DFT results

With DFT (r2SCAN), we obtain for Ge2 Ru1 (C2/m) a lowest optical phonon at the zone centre (negative if imaginary) of 123.3 cm⁻¹.

Calculations on Hg1 Te5 Zn4 (P3m1) with DFT (PBEsol) yield a hole mass (harmonic mean over directions) of 0.170 m_e, a shear modulus (Hill average) of 20.81 GPa, a Young's modulus (Hill average) of 54.50 GPa, an elastic constant C11 of 75.96 GPa and an elastic constant C12 of 35.48 GPa.

Calculations on P1 Pd2 Si1 Sr1 (I4mm) with DFT (r2SCAN) (remark: without LO-TO splitting) yield a highest zone-center phonon of 351 cm⁻¹.

Calculations on C4 Hf1 Si1 Zr2 (P3m1) ((11-20) plane strained biaxially by +0.75%) with DFT (r2SCAN) yield a strain normal to the (11-20) plane of -0.662 %.

With DFT (PBEsol), we obtain for Cr3 Mn1 Ta2 (R-3m) (remark: without LO-TO splitting) a highest zone-center phonon of 404 cm⁻¹.

Calculations on Ge1 S4 Sc2 (C2/m) with DFT (PBEsol) (remark: doubtful) yield a static dielectric constant of 48.9.

With DFT (PBEsol), we obtain for In2 Sb1 Te1 (P4/mmm) a lowest optical phonon at the zone centre (negative if imaginary) of 24.32 cm⁻¹, a resistivity from phonons at 300 K (in the basal plane) of 19.75 μΩ cm, a resistivity from phonons at 300 K (along c) of 18.03 μΩ cm, an electron-phonon coupling constant λ of 0.606 and an electrons' mean free path at 300 K of 8.813 nm.

Calculations on Br2 S1 Sr2 (R-3m) with rVV10 yield a bulk modulus of 23 GPa.

Calculations on Li2MgZnBi2 (P-4m2) (on the lattice of Li2MgZnSb2) with LC-ωPBE yield a theoretical band gap of 4.62 eV.

Calculations on S4 Se2 Sn3 (C2/m) with mBEEF yield a theoretical band gap of 1.32 eV.

In experiments on unstrained ZnAl2O4 (Fd-3m), the highest zone-centre phonon is 758 cm⁻¹ (single crystal, Raman). Calculations on zinc aluminate spinel (-1.5% [111] uniaxial strain) with r²SCAN+D3(BJ) (remark: without LO-TO splitting) yield a highest zone-center phonon of 798 cm⁻¹.

In the lab, AuAl2 (Fm-3m) shows a volume of 18.00 Å³/atom (diffraction). With rMS-RPBEl, we obtain for purple plague (AuAl2) a volume of 18.3 Å³ per atom.

Calculations on MoWNb2S4Se4 (Pmm2) with DFT (LDA) (remark: doubtful: it includes the strain energy of another functional's geometry) yield a formation energy of -0.96 eV per atom.

With HSE06+D3(BJ), we obtain for Nb1 Pt1 S8 Ta2 (Pmm2) a formation energy of -0.98 eV per atom.

With PET-MAD-S 1.6 (machine-learned potential), we obtain for AgGa3As2S2 (P-4m2) a bulk modulus of 63 GPa.

With PET-MAD-S 1.6 (machine-learned potential), we obtain for As1 Ge1 Mg1 P1 (I2_12_12_1) a shear modulus (Hill average) of 30.00 GPa, a Young's modulus (Hill average) of 77.30 GPa, a Poisson's ratio (Hill average) of 0.289, a longitudinal speed of sound in a polycrystal of 5.301 km/s, a transverse speed of sound in a polycrystal of 2.890 km/s and an elastic Debye temperature of 335.3 K.